Calculations on MgYCu<sub>2</sub> (#194) (at 5 GPa) with HSE06 yield a near-Fermi-level density of states (DOS, window half-width ≈ 0.2 eV) of 0.551 states/eV per atom.

With HSE06, we obtain for ScGaAl2N4 (Cmmm) (at 6 GPa) a theoretical lowest direct bandgap of 3.599 eV.

Calculations on NaCl-type lanthanum nitride (at 6 GPa) with revTPSS yield a mean atomic volume of 17.7 Å³ per atom. Experimentally, LaN (Fm-3m) at ambient pressure has a volume of 18.50 Å³/atom (diffraction).

Calculations on Fe<sub>4</sub>Co<sub>4</sub>SiGe<sub>3</sub> (#8) with PET-OMat-S (machine-learned potential) yield a mean atomic volume of 11.7 Å³ per atom.

With MACE-MPA-0 (machine-learned potential), we obtain for tungsten phosphide (#109) an E<sub>form</sub> of -0.38 eV per atom.

Calculations on PbMgPF (#129) (same cell size and shape as BaMgPF) with DD-PBE0 yield a theoretical lowest direct bandgap of 1.550 eV.

Calculations on PdTl6 (P4/mmm) (on the lattice of PdIn6) with PBEsol yield a near-Fermi-level density of states (DOS, window half-width ≈ 0.2 eV) of 0.512 states/eV per atom.

Calculations on MgV<sub>2</sub>O<sub>4</sub> (#160) with r²SCAN (remark: not the ground state) yield a maximum site-projected spin moment of 1.911 μ_B. As measured, MgV2O4 (tetragonally distorted spinel, I-4m2) has an ordered moment of 0.47 μB (for V, neutron diffraction).

With PBEsol, we obtain for HgZn<sub>3</sub>Te<sub>4</sub> (#121) (remark: without LO-TO splitting) a maximum zone-center phonon frequency (no LO-TO splitting) of 191 1/cm.

With r²SCAN, we obtain for Nb2Ti3V4 (P-3m1) (+2% biaxial strain in the (0001) plane, other dimensions held) a near-Fermi-level density of states (DOS, window half-width ≈ 0.2 eV) of 1.187 states/eV per atom, a strain energy per atom of 12.05 meV/atom and a mean in-plane stress σ<sub>∥</sub> (positive = tensile) of 5.818 GPa.

Calculations on Mg<sub>4</sub>HfZrFe<sub>2</sub>Rh<sub>8</sub> (#139) with PBEsol yield a total magnetic moment per atom of 0.53 μB per atom.

With PBEsol, we obtain for CuHg<sub>2</sub>GaSe<sub>4</sub> (#39) a mean atomic volume of 25.1 Å³ per atom.

With MACE-MPA-0 (machine-learned potential), we obtain for LaPd2P (Cmmm) (remark: without LO-TO splitting) a maximum zone-center phonon frequency (no LO-TO splitting) of 336 1/cm.

With r²SCAN, we obtain for Ta4FeP (P4/mcc) (-1.2% biaxial strain in the (001) plane) a near-Fermi-level density of states (DOS, window half-width ≈ 0.4 eV) of 0.730 states/eV per atom, a strain energy per atom of 6.399 meV/atom and a mean in-plane stress σ<sub>∥</sub> (positive = tensile) of -5.513 GPa.

With MACE-MPA-0 (machine-learned potential), we obtain for Ta<sub>3</sub>WC<sub>3</sub> (#160) an elastic stiffness c44 of 15.27 GPa and a Poisson's ratio (Voigt–Reuss–Hill average) of 0.410.

Calculations on Sr2Ca2Si3GeN4 (Pm) with HSE06 yield a near-Fermi-level density of states (DOS, window half-width ≈ 0.4 eV) of 0.162 states/eV per atom.

With AM05, we obtain for BaCa<sub>5</sub>ZrO<sub>8</sub> (#71) (remark: doubtful: it includes the strain energy of another functional's geometry) an E<sub>form</sub> of -3.07 eV per atom.

With r²SCAN, we obtain for Nb2MoWPt2Al10 (Fmm2) (at 5 GPa) a unit-cell parameter a of 7.345 Å, a b of 7.491 Å, a c lattice constant of 17.25 Å, a mass per unit volume of 7.877 g/cm³, an average nearest-neighbour interatomic distance of 2.629 Å and a min. W–1NN distance of 2.636 Å.

With PBEsol, we obtain for AlHf<sub>2</sub>NbO<sub>8</sub> (#119) a theoretical lowest direct bandgap of 2.666 eV.

Calculations on NpSn<sub>3</sub> (#123) (+1.5% (100) biaxial strain, out-of-plane dimension fixed) with PBEsol yield a near-Fermi-level density of states (DOS, window half-width ≈ 0.4 eV) of 1.816 states/eV per atom, a maximum site-projected spin moment of 3.720 μ_B, a strain energy per atom of 5.427 meV/atom and a mean in-plane stress σ<sub>∥</sub> (positive = tensile) of 2.323 GPa. Measurements on unstrained NpSn3 (AuCu3 type, Pm-3m) find an ordered moment of 0.29 μB (for Np, from Mössbauer effect, not neutrons).

With r²SCAN, we obtain for CdGaSbS (#160) ((11-20)-plane biaxial strain: -1.5%) a theoretical lowest direct bandgap of 0.516 eV.

Calculations on Mn<sub>3</sub>Sn<sub>2</sub> (#62) (+3.6% shear, axes [100] and [010]) with PBEsol yield a near-Fermi-level density of states (DOS, window half-width ≈ 0.4 eV) of 0.935 states/eV per atom, a spin polarization near E<sub>F</sub> of -6.69 %, a maximum site-projected spin moment of 2.462 μ_B, a strain energy per atom of 4.201 meV/atom and a shear stress component of 2.392 GPa. Experiment gives unstrained Mn3Sn2 (Pnma) an ordered moment of 2.3 μB (powder, for Mn, neutron diffraction at low temperature).

With LDA, we obtain for LuCuNiGe<sub>2</sub> (#119) a near-Fermi-level density of states (DOS, window half-width ≈ 0.2 eV) of 0.373 states/eV per atom.

Calculations on HfZr<sub>2</sub>VN<sub>4</sub> (#5) (spin-polarized, FM) with HSE06 yield an E<sub>form</sub> of -1.72 eV per atom.

Calculations on Hf<sub>3</sub>Zr<sub>3</sub>PtSb<sub>2</sub> (#189) ((11-20)-plane biaxial strain: +1%) with r²SCAN yield a unit-cell parameter a of 7.830 Å, a c lattice constant of 3.730 Å, a mass per unit volume of 10.56 g/cm³, an average nearest-neighbour interatomic distance of 2.856 Å, a min. Hf–1NN distance of 2.677 Å and a maximum first-shell bond length around hafnium of 2.684 Å.

With DD-r2SCANH, we obtain for Al<sub>5</sub>Ga<sub>3</sub>N<sub>8</sub> (#21) (uniaxially strained by +1.5% along [100], zero transverse strain) a theoretical lowest direct bandgap of 4.217 eV.

Calculations on Ta<sub>2</sub>Sn<sub>2</sub>S<sub>7</sub>Se (#156) (+3% shear, axes [11-20] and [1-100]) with rVV10 yield a near-Fermi-level density of states (DOS, window half-width ≈ 0.4 eV) of 0.345 states/eV per atom, a strain energy per atom of 2.877 meV/atom and a shear stress component of 1.424 GPa.

Calculations on Mo<sub>3</sub>WS<sub>8</sub> (#44) with rVV10 yield an E<sub>form</sub> of -0.95 eV per atom.

Calculations on SrAl<sub>2</sub>SnO<sub>6</sub> (#155) with SevenNet-l3i5 (machine-learned potential) yield an E<sub>form</sub> of -2.43 eV per atom.

With SevenNet-0 (machine-learned potential), we obtain for LaMgBi<sub>2</sub> (#139) a bulk modulus B of 40 GPa.

With HSE06+D3, we obtain for 1T-HfSe2 (P-3m1) (+1.5% uniaxial strain along [1-100]) a theoretical lowest direct bandgap of 2.127 eV, a hole effective mass m<sub>h</sub>* harmonically averaged over directions of 0.268 m_e, a strain energy per atom of 1.523 meV/atom and a σ (uniaxial, tension positive) of 1.667 GPa. Experiment gives unstrained HfSe2 (1T, P-3m1) a smallest direct gap of 2.02 eV (reflectivity).

With MS0, we obtain for In<sub>8</sub>P<sub>3</sub>Sb<sub>5</sub> (#21) (remark: doubtful: it includes the strain energy of another functional's geometry) an E<sub>form</sub> of 0.12 eV per atom.